First-principles data

- P2S3 [Pmn21]: r2SCAN0 theoretical direct gap Eg,dir 4.125 eV
- V3Al [P4/mmm], -2.4% biaxial strain in the (100) plane, other dimensions held: HSE06 hybrid DFT D(E) averaged from about 0.2 eV below to about 0.2 eV above EF 0.555 states/eV per atom, avg. Fermi velocity vF 3.327 10⁵ m/s, strain energy per atom 20.91 meV atom⁻¹, ⟨σ∥⟩ (tension positive) -10.83 GPa
- Ta4WRe [P4/mmm]: r2SCAN meta-GGA (remark: without LO-TO splitting) highest optical phonon frequency at Γ 201 cm-1
- anti-NiAs-type NbN: r2SCAN meta-GGA stiffness matrix element C13 163.1 GPa, stiffness matrix element C33 669.7 GPa, stiffness matrix element C44 210.7 GPa, Poisson's ratio (Voigt–Reuss–Hill average) 0.236, polycrystalline P-wave velocity 8.627 km/s, shear sound speed (polycrystalline) 5.072 km/s; vs measured: NbN (hexagonal epsilon-NbN, P63/mmc): Poisson's ratio = 0.272 (ceramic, 300 K, ultrasonic interferometry), longitudinal speed of sound = 8.77 km/s (ceramic, 300 K, ultrasonic interferometry), transverse speed of sound = 4.91 km/s (ceramic, 300 K, ultrasonic interferometry)
- Ti2GaSb3 [P-4m2]: LAK volume 21.0 Å3/atom
- Fr2KBiH2F4 [I4/mmm]: r2SCAN meta-GGA orientationally averaged effective hole mass (harmonic average) 0.990 mₑ
- Sc2Au2CuZnAl2 [P-4m2]: r2SCAN meta-GGA volume 16.5 Å3/atom
- Cu3TaS3Te [R3m]: BEEF-vdW min. optical phonon freq. at Γ (imag. as negative) 74.07 cm-1
- L12 TiCo3: DFT (PBEsol) (remark: doubtful: the run may have ended in a false, metastable or unconverged electronic or spin state; without LO-TO splitting) highest optical phonon frequency at Γ 297 cm-1
- HfTaSi2CGe3 [Cm]: DFT (PBEsol) D(E) averaged from about 0.2 eV below to about 0.2 eV above EF 0.398 states/eV per atom, Hill-averaged shear modulus GH 28.72 GPa, modulus of elasticity (Hill average) 79.09 GPa, Poisson's ratio (Voigt–Reuss–Hill average) 0.377, polycrystalline P-wave velocity 4.421 km/s, shear sound speed (polycrystalline) 1.964 km/s
- YAg2GaS4 [I-4]: MS-B86bl volume 24.5 Å3/atom
- HfGeN2O [I4mm]: RPA@r2SCAN formation energy -1.18 eV/atom